[r2SCAN meta-GGA] trigonal Ba-La-Au-Sn compound BaLaAu2Sn2 (P-3m1): atomic volume = 29 Å3/atom
[r2SCAN meta-GGA] orthorhombic Ta-W-Mo compound Ta3W3Mo2 (Immm): atomic volume = 16 Å3/atom
[r2SCAN meta-GGA] orthorhombic strontium molybdenum oxide Sr2MoO4 (Fmmm): atomic volume = 14 Å3/atom
[r2SCAN meta-GGA] TiNb2Co4Ag (C2/m) (remark: doubtful): atomic volume = 14 Å3/atom
[r2SCAN+rVV10] monoclinic La5ScAs2S (Cm): atomic volume = 29 Å3/atom
[r2SCAN meta-GGA] In5Sn6 (C2/m): atomic volume = 28 Å3/atom
[PET-OMAD-S (machine-learned potential)] rhombohedral VTi3C3N (R3m): atomic volume = 9 Å3/atom
[PET-OMat-S (machine-learned potential)] tetragonal TiHfCN (P4/mmm): atomic volume = 11 Å3/atom
[PET-OMAD-S (machine-learned potential)] CaLa2CSn (Cmmm): atomic volume = 26 Å3/atom
[DFT (PBEsol)] monoclinic sodium copper arsenide Na5CuAs2 (C2/m): atomic volume = 22 Å3/atom
[HSE06+D3] monoclinic Bi8Te9S3 (Pm): atomic volume = 33 Å3/atom
[DFT (PBEsol)] trigonal Pb2SnSeTe2 (P3m1): atomic volume = 31 Å3/atom
[HSE06 hybrid DFT] MgInBr3 (Pnma): atomic volume = 31 Å3/atom [expt.: volume = 28.69 Å³/atom (diffraction)]
[rev-vdW-DF2] monoclinic SiSTe (P21/c): atomic volume = 29 Å3/atom
[r2SCAN meta-GGA] TaNb3W3 (Cmcm): atomic volume = 17 Å3/atom
[HSE06+D3(BJ)] orthorhombic molybdenum tungsten telluride MoWTe4 (Pmn21) (remark: doubtful: the cell's symmetry or starting geometry may have kept it from a lower structure): atomic volume = 24 Å3/atom
[DFT (PBEsol)] monoclinic Mn-Fe-Ni compound MnFe2Ni2 (C2/m) (remark: doubtful): atomic volume = 10 Å3/atom
[r2SCAN meta-GGA] Pd2Pt2Ni4SiGe3 (Pm): atomic volume = 13 Å3/atom
[r2SCAN meta-GGA] orthorhombic In6Ga2As4Sb3P (Fmm2): atomic volume = 29 Å3/atom
[DFT (PBEsol)] monoclinic Ag2In2STe2Se (C2): atomic volume = 29 Å3/atom
[PET-OMat-S (machine-learned potential)] triclinic Pt-Cu-Ni compound PtCu5Ni (P1): atomic volume = 12 Å3/atom
[r2SCAN+SOC] trigonal tungsten titanium carbide WTiC2 (P31m): atomic volume = 11 Å3/atom
[r2SCAN meta-GGA] tetragonal Cs2N3Cl (P4/mbm): atomic volume = 26 Å3/atom
[SevenNet-0 (machine-learned potential)] orthorhombic Hf-Rh-Al compound HfRh6Al5 (Cmmm): atomic volume = 14 Å3/atom
[DFT (PBEsol)] PtCo4Ni3 (Pmm2): atomic volume = 11 Å3/atom
[MACE-MPA-0 (machine-learned potential)] orthorhombic Mn-Co-Ni-Pt compound MnCo2NiPt4 (Fmm2): atomic volume = 14 Å3/atom
[DFT-LDA] trigonal cesium thallium tantalum chloride CsTlTaCl6 (P3m1): atomic volume = 25 Å3/atom
[HSE06 hybrid DFT] rhombohedral BeCd3S2Te2 (R3m): atomic volume = 27 Å3/atom
[rVV10] trigonal La2GeI2 (P-3m1): atomic volume = 38 Å3/atom [expt.: volume = 37.29 Å³/atom (diffraction)]
[Stillinger-Weber (force field)] monoclinic Cd4HgTeSSe3 (Pm): atomic volume = 28 Å3/atom
[SevenNet-l3i5 (machine-learned potential)] monoclinic lutetium tungsten nitride LuWN3 (C2/c): atomic volume = 15 Å3/atom
[r2SCAN meta-GGA] tetragonal GeScBiTe4 (I-4m2): atomic volume = 32 Å3/atom